Calculated properties

DFT-r2SCAN gives KBa$_3$Ca$_{12}$Nb$_{16}$O$_{48}$ (space group No. 202) a bulk modulus K of 186 GPa. DFT-r2SCAN gives monoclinic trinickel tetraselenide a bulk modulus K of 81 GPa. DFT-r2SCAN gives LaScPd$_2$BiSb (space group No. 115) a bulk modulus K of 87 GPa. DFT-r2SCAN gives Cu4Sn3Ge (space group P-6m2) a bulk modulus K of 93 GPa. DFT-r2SCAN predicts that AgGa$_2$AsS$_2$ (space group No. 36) has a bulk modulus K of 67 GPa. DFT-r2SCAN gives FeCoNiGa (space group No. 216) a bulk modulus K of 185 GPa. r2SCAN+rVV10 predicts that Lu2PSe (space group P63/mmc) has a bulk modulus K of 95 GPa. DFT-r2SCAN predicts that Zr$_6$ON$_2$ (space group No. 58) has a bulk modulus K of 164 GPa. r2SCAN+rVV10 predicts that BiIrS (space group P213) has a bulk modulus K of 144 GPa. r2SCAN+rVV10 predicts that ordered CuSe$_{0.5}$S$_{1.5}$ (space group No. 4) has a bulk modulus K of 87 GPa. DFT-r2SCAN predicts that BaMgO$_2$ (space group No. 152) has a bulk modulus K of 86 GPa. r2SCAN+U predicts that molybdenum dioxide (MoO$_2$) (space group No. 87) has a bulk modulus K of 131 GPa. DFT-PBEsol predicts that Hf2Ta2C2SbP (space group P-6m2) has a bulk modulus K of 198 GPa. r2SCAN+U gives Ti$_2$GeO$_6$ (space group No. 136) a bulk modulus K of 238 GPa. DFT-r2SCAN predicts that Zr$_2$NbBeB$_5$ (space group No. 38) has a bulk modulus K of 238 GPa. DFT-r2SCAN predicts that Sr2In (space group Pnma) has a bulk modulus K of 22 GPa. DFT-r2SCAN gives monocalcium aluminate (CaAl$_2$O$_4$) (space group No. 4) a bulk modulus K of 86 GPa. DFT-r2SCAN gives Be$_2$W$_3$O$_8$ (space group No. 186) a bulk modulus K of 189 GPa. DFT-PBEsol gives Nb$_5$NiAl$_2$ (space group No. 140) a bulk modulus K of 175 GPa. DFT-r2SCAN gives Na$_2$Ba$_4$Sn$_7$Sb$_2$O$_{24}$ (space group No. 2) a bulk modulus K of 89 GPa. r2SCAN+U predicts that InMoO$_2$ (space group No. 166) has a bulk modulus K of 119 GPa. DFT-PBEsol gives Mg$_6$B$_2$N (space group No. 187) a bulk modulus K of 66 GPa. DFT-r2SCAN gives Cu$_3$GaS$_4$ (space group No. 215) a bulk modulus K of 89 GPa. DFT-r2SCAN gives Bi$_2$Te (space group No. 164) a bulk modulus K of 51 GPa. Experiment gives La3Ni2O7 (Cmcm) a bulk modulus of 143.6 GPa (bilayer Ruddlesden-Popper (2222), single crystal, high-pressure single-crystal XRD). r2SCAN+U gives bilayer lanthanum nickelate-2222 (space group No. 63) a bulk modulus K of 156 GPa. DFT-r2SCAN predicts that CoOs$_2$As$_4$P$_2$ (space group No. 2) has a bulk modulus K of 177 GPa. DFT-r2SCAN gives TiMn$_3$As$_4$ (space group No. 194) a bulk modulus K of 70 GPa. Experimentally, Cu (Fm-3m) has a bulk modulus of 137.8 GPa. DFT-r2SCAN predicts that fcc copper has a bulk modulus K of 163 GPa. DFT-r2SCAN predicts that Li$_4$Al$_2$Ti$_5$Nb$_4$O$_{25}$ (space group No. 36) has a bulk modulus K of 148 GPa. r2SCAN+U gives NbV3O4(PO4)4 (space group Pm) a bulk modulus K of 57 GPa. DFT-r2SCAN gives La$_2$NdTe$_3$ (space group No. 189) a bulk modulus K of 55 GPa. DFT-r2SCAN gives CoRuSiP (space group Pmn21) a bulk modulus K of 222 GPa.